crystal, symmetry, case, experimental value, method, remark, cell volume per atom [Å³/atom]
rhombohedral In₂Ga₂PSb₃, R3̄m, -, -, r²SCAN+D3(BJ)-ATM, -, 23.7
tetragonal Cr₂B, -, at 1.5 GPa, Cr2B (I4/mcm) at ambient pressure: volume 9.67 Å³/atom (diffraction), PET-OMat-S (machine-learned potential), -, 9.4
rhombohedral Mg₂PbHg₄Se₇, R3m, at 1 GPa, -, DFT (r2SCAN), -, 29.3
InGa4N2As3, R3m, +1.2% uniaxial strain along [11-20], -, DFT (PBEsol), -, 18.9
AlTaN2O, P4mm, at 10 GPa, -, hybrid DFT (HSE06), -, 12.7
monoclinic IrCu₃, C2/m, +1% biaxial strain parallel to (001), -, PET-MAD-S 1.6 (machine-learned potential), -, 12.4
orthorhombic Ag₃PSe₄, Pmn2₁, -, -, hybrid DFT (HSE06), doubtful: this method may have relaxed the cell to another structure than the given one, 25.2
beta-TiPt, -, -, volume 16.26 Å³/atom (diffraction), DFT-LDA, -, 15.1
tetragonal Sb₂B₃N₅, I4̄m2, -, -, revTPSS, -, 9.3
triclinic C₇H₇NO₃S, P1̄, at 2 GPa, "C7H7NO3S (P-1) at ambient pressure: volume 10.10 Å³/atom (120 K, diffraction)", PET-MAD-S 1.6+D3(BJ) (machine-learned potential), -, 8.8
trigonal InAl₅PSb₅, P3m1, -, -, DFT (r2SCAN), -, 28.8
hexagonal Ni₃Sn, P6₃/mmc, -, volume 12.89 Å³/atom (diffraction), DFT (r2SCAN), -, 12.6